Benchmark for Sm8CrTe13Cl (Cmc21)

Volume: calculated: r2SCAN+rVV10 29.43 Å³/atom | measured: 29.10 Å³/atom (153 K, diffraction)